Computed values

[rev-vdW-DF2] Ba4Te3 (space group R-3m, no. 166): cell volume per atom = 47.7 Å³ per atom
[r²SCAN] ScPd4Cd3 (space group I4/mmm, no. 139): cell volume per atom = 17.0 Å³ per atom
[r2SCAN+rVV10] MgHg2CdTe4 (space group I-42m): cell volume per atom = 34.3 Å³ per atom
[r2SCANh] SrIr2S4 (space group P21/m, no. 11): cell volume per atom = 21.2 Å³ per atom
[r²SCAN] TiGa2Al2 (space group C2/m, no. 12), no spin: cell volume per atom = 15.8 Å³ per atom
[r²SCAN] Ir6BeZnGa4 (space group P4mm, no. 99): cell volume per atom = 13.3 Å³ per atom
[r²SCAN] Zr57O23 (space group P321, no. 150): cell volume per atom = 17.1 Å³ per atom
[r2SCANh] Mg2Nb2O7 (space group P1, no. 1), no spin: cell volume per atom = 12.7 Å³ per atom
[r²SCAN] Li2Mg2O3 (space group R-3m, no. 166): cell volume per atom = 8.7 Å³ per atom
[r2SCAN+rVV10] TeO2 (space group Ia-3, no. 206): cell volume per atom = 15.3 Å³ per atom; vs measured: TeO2 (P41212): volume 14.70 Å³/atom (diffraction)
[r²SCAN] Mo2GaSi3 (space group P4mm, no. 99): cell volume per atom = 13.8 Å³ per atom
[r²SCAN] Fe4BeAs2 (space group I4/mcm, no. 140): cell volume per atom = 12.7 Å³ per atom
[r²SCAN] Ni2Rh3Hg2Zn3Al (space group I4mm, no. 107): cell volume per atom = 14.2 Å³ per atom
[r2SCAN+rVV10] Ti4V2O13 (space group C2/m, no. 12): cell volume per atom = 12.0 Å³ per atom
[HSEsol] Dy15AsO24 (space group R3, no. 146): cell volume per atom = 14.5 Å³ per atom
[r²SCAN] Fe14AlSi (space group P4/mmm, no. 123): cell volume per atom = 11.7 Å³ per atom
[r²SCAN] Mg4Zn3O7 (space group Cmmm, no. 65): cell volume per atom = 9.5 Å³ per atom
[HSE06] Ga5IrSi3O15 (space group P-1, no. 2): cell volume per atom = 11.5 Å³ per atom
[r²SCAN] Sc4Ru3In (space group P4/mmm): cell volume per atom = 17.6 Å³ per atom
[r²SCAN] Al2Si2O7 (space group P-1, no. 2): cell volume per atom = 8.2 Å³ per atom
[HSE06] Nb2Mo3O14 (space group C2): cell volume per atom = 21.7 Å³ per atom
[r²SCAN] ZnTh2N2 (space group I4/mmm): cell volume per atom = 21.3 Å³ per atom
[PBEsol] K2SnS3 (space group P-1, no. 2): cell volume per atom = 29.4 Å³ per atom
[r²SCAN] TiTa2O7 (space group Ima2, no. 46): cell volume per atom = 11.6 Å³ per atom
[r2SCANh] Ag2Te4O11 (space group P-1, no. 2): cell volume per atom = 13.1 Å³ per atom
[r²SCAN] CsPa2P3 (space group P-3m1, no. 164): cell volume per atom = 27.6 Å³ per atom
[r²SCAN] BiGaHfSnO8 (space group Imm2, no. 44): cell volume per atom = 12.1 Å³ per atom
[HSE06+D3] Na2SeS4 (space group C2/c, no. 15): cell volume per atom = 21.6 Å³ per atom
[r2SCAN+rVV10] Mg3Se2S (space group Cmc21, no. 36): cell volume per atom = 24.8 Å³ per atom
[HSE06] Li6YN3 (space group C2/m, no. 12): cell volume per atom = 10.4 Å³ per atom
[r2SCANh] AgIn8GaAl6O24 (space group P-6m2, no. 187): cell volume per atom = 11.1 Å³ per atom
[r²SCAN] Li2Ca2MgSn2Te6 (space group R3m, no. 160): cell volume per atom = 29.4 Å³ per atom